Relaxed structures from a DFT study of P on Si's site in Si3N4 (P31c)

They can include metastable forms and reference structures, such as a clean host or a free molecule. Learned potentials proposed many of the starting structures, and made any amorphous part.

A periodic cell (N96PSi71, charge -5), relaxed in r2SCAN:
168
Lattice="0 13.4278 0 11.6288 6.7139 0 -3.8763 6.7139 -11.2395" pbc="T T T"
Si 3.655 12.932 -11.235
Si -1.366 16.857 -11.232
N 4.96 17.623 -11.154
N -2.31 13.328 -11.112
N -2.6 8.795 -11.013
N 1.236 11.376 -11.017
N 5.301 13.449 -11.03
N 1.185 15.589 -11.023
N -2.653 18.003 -11.024
N 1.339 20.149 -11.04
N 4.955 22.384 -10.973
N 2.682 9.617 -9.666
N -1.682 11.1 -9.709
N 2.844 13.168 -9.699
N -1.185 16.033 -9.706
N 6.626 16 -9.736
N 2.16 17.873 -9.711
N -1.073 19.838 -9.704
N 6.053 24.564 -9.745
Si 1.308 12.34 -9.585
Si -1.683 12.857 -9.577
Si 6.11 12.854 -9.615
N -0.01 13.442 -9.577
N 7.746 13.41 -9.596
Si 0.301 15.133 -9.595
Si 8.078 15.111 -9.611
Si -2.586 18.992 -9.598
N 7.355 19.384 -9.624
Si 2.166 19.634 -9.59
P 5.422 19.769 -9.539
N 3.538 20.508 -9.515
Si 4.088 22.043 -9.489
N 7.678 22.364 -8.769
N -0.023 8.959 -8.72
N 3.911 15.715 -8.719
Si 7.426 20.618 -8.491
Si -0.283 7.267 -8.401
Si 1.525 9.672 -8.422
Si -1.377 9.996 -8.421
Si 3.673 14.027 -8.426
Si -2.367 16.254 -8.439
Si 5.535 16.333 -8.403
Si 2.547 16.747 -8.443
Si 6.361 23.446 -8.438
N -2.624 8.805 -8.224
N 1.15 11.345 -8.184
N 5.277 13.399 -8.215
N -2.403 13.577 -8.195
N 1.259 15.566 -8.223
N -2.684 17.966 -8.227
N 1.298 20.098 -8.159
N 4.98 22.5 -8.079
N 5.46 17.782 -7.594
N -1.075 7.029 -6.865
N 2.138 9.034 -6.908
N -1.199 10.836 -6.893
N 6.603 10.825 -6.894
N 2.853 13.76 -6.894
N 6.175 15.587 -6.929
N -1.701 15.789 -6.882
N 2.702 17.569 -6.907
Si 5.186 21.273 -6.851
Si 2.226 7.281 -6.824
Si 8.086 11.703 -6.789
Si 0.264 11.764 -6.767
N 7.769 13.377 -6.8
Si 6.141 13.924 -6.792
Si -1.634 14.058 -6.769
Si 1.325 14.582 -6.789
Si 9.022 14.564 -6.775
N 3.859 20.151 -6.778
N 6.757 20.536 -6.838
N 0.003 13.473 -6.742
Si 4.226 18.444 -6.715
N 3.85 11.191 -5.937
Si 6.25 16.986 -5.876
N -0.004 17.941 -5.913
N 7.722 17.96 -5.909
Si -0.243 6.201 -5.584
Si 2.499 10.155 -5.632
Si 5.431 10.527 -5.645
Si 3.649 12.877 -5.623
Si -1.351 16.908 -5.615
Si 1.573 17.292 -5.627
Si 9.268 17.267 -5.609
Si 7.524 19.64 -5.601
N 1.407 6.721 -5.402
N 5.063 8.847 -5.406
N 1.231 11.334 -5.402
N 9.01 11.343 -5.399
N 5.288 13.37 -5.407
N 1.212 15.599 -5.406
N 8.929 15.586 -5.432
N 9.18 20.16 -5.381
N 4.989 18.04 -5.227
N 6.53 16.083 -4.182
N -1.157 2.637 -4.104
N 2.692 9.345 -4.095
N 6.048 11.114 -4.112
N 2.853 13.134 -4.087
N 9.98 17.848 -4.118
N 2.16 17.851 -4.074
N 6.711 19.865 -4.054
Si 2.217 6.167 -3.974
N -1.04 6.427 -4.041
Si 4.174 8.425 -3.995
Si 1.317 12.319 -3.97
Si 9.038 12.349 -3.96
Si 6.127 12.857 -3.974
N 0.006 13.451 -3.96
N 7.729 13.459 -3.99
Si 0.313 15.155 -3.979
Si 8.021 15.211 -3.96
Si 10.003 19.559 -3.986
N 3.846 6.739 -3.945
Si 5.181 19.047 -3.904
N -0.028 8.971 -3.074
N 7.756 8.96 -3.111
N 3.88 15.683 -3.122
Si 5.484 16.34 -2.85
Si 7.542 7.277 -2.801
Si 1.544 9.604 -2.812
Si 9.337 9.619 -2.805
Si 6.384 9.997 -2.832
Si 3.678 13.997 -2.809
Si 2.536 16.714 -2.811
Si 10.178 16.671 -2.813
Si -0.306 7.304 -2.713
N 1.39 6.775 -2.603
N 5.109 8.838 -2.615
N 1.223 11.3 -2.592
N 8.907 11.287 -2.64
N 5.314 13.465 -2.585
N 1.263 15.543 -2.603
N 8.935 15.608 -2.642
N 9.166 20.127 -2.596
N 5.109 18.026 -2.533
N 10.071 8.959 -1.376
N 2.744 4.086 -1.275
N 6.738 7.086 -1.263
N 2.2 9.037 -1.29
N 6.476 10.835 -1.337
N 2.829 13.715 -1.308
N 6.053 15.761 -1.269
N 10.452 17.544 -1.298
Si 4.191 5.035 -1.154
N 3.914 6.74 -1.203
Si 2.285 7.301 -1.217
Si 10.018 7.275 -1.2
Si 5.199 7.875 -1.178
Si 0.299 11.703 -1.176
N 0.012 13.399 -1.165
Si 1.311 14.539 -1.184
Si 8.037 11.614 -1.133
N 7.75 13.332 -1.061
N 10.663 13.694 -1.133
Si 6.172 14.012 -1.135
N 0.042 4.349 -0.465
N 7.738 17.986 -0.368
N 3.836 11.195 -0.292
Si 9.163 14.059 -0.284
Si 9.286 17.264 -0.052
Si 1.589 3.779 -0.009
Si 10.241 10.111 -0.036
Si 5.428 10.571 -0.004
Si 11.572 12.718 0.001
Si 3.614 12.885 -0.005
Si 6.403 16.936 -0.028
